Q: What does PW91 give for monoclinic MnCdTe2 (space group Cm) (uniaxial [010] strain of +1.5%)?
A: The total magnetic moment per atom is 0.00 μB/atom.

Q: What does PBEsol give for Sr2TiFeO6 (space group Fm-3m)?
A: The total magnetic moment per atom is 0.20 μB/atom.

Task: estimate the PBE result for monoclinic NiCo2FeB2 (space group Cm) ((001) in-plane biaxial strain of +2%, no out-of-plane cell relaxation).
Answer: total magnetic moment per atom 0.80 μB/atom

Experimentally, Fe (Im-3m) has a saturation moment per atom of 2.22 μB (bulk).
Task: estimate the LAK result for bcc Fe.
Answer: total magnetic moment per atom 2.59 μB/atom

Q: What does r2SCAN+rVV10 give for Cr2SbTe (space group P-6m2) (+2.4% biaxial strain in the (0001) plane)?
A: The total magnetic moment per atom is 1.76 μB/atom.

Q: What does PBE+U give for monoclinic Mn2Cs3O2F7 (space group C2/c)?
A: The total magnetic moment per atom is 0.43 μB/atom.

Q: What does PBE+U give for rhombohedral FeAg2C2O6 (space group R-3)?
A: The total magnetic moment per atom is 0.00 μB/atom.

Q: What does r2SCAN give for tetragonal Co8MoNb3 (space group P-4m2)?
A: The total magnetic moment per atom is 1.18 μB/atom.

Task: estimate the AM05 result for hexagonal Ni2PtFe (space group P-6m2) (uniaxial [1-100] strain of +2.4%).
Answer: total magnetic moment per atom 1.06 μB/atom

Task: estimate the PBE result for NiHfO3 (space group R-3) (on the lattice of NiTiO3).
Answer: total magnetic moment per atom 0.40 μB/atom

Q: What does r2SCAN give for Na2SnV3O8 (space group Cc)?
A: The total magnetic moment per atom is 0.36 μB/atom.

Q: What does AM05 give for rhombohedral ordered Ta0.5Nb0.5Co2 (space group R-3m) (biaxial ε_∥ = +4.5%, (0001) plane)?
A: The total magnetic moment per atom is 0.27 μB/atom.

Q: What does r2SCAN give for cubic CrAgK2F6 (space group Fm-3m)?
A: The total magnetic moment per atom is 0.30 μB/atom.

Experimentally, FeNi (alloy, Fm-3m) has a saturation moment per atom of 1.64 μB (magnetic induction).
Q: What does r2SCAN give for tetrataenite (FeNi)?
A: The total magnetic moment per atom is 1.75 μB/atom.

Task: estimate the PBEsol result for orthorhombic Ni2FeMn (space group Pmm2) (uniaxial [100] strain of -1.2%).
Answer: total magnetic moment per atom 1.18 μB/atom

Q: What does r2SCAN give for τ-MnAl (space group P4/mmm) (on the lattice of MnGa)?
A: The total magnetic moment per atom is 1.35 μB/atom.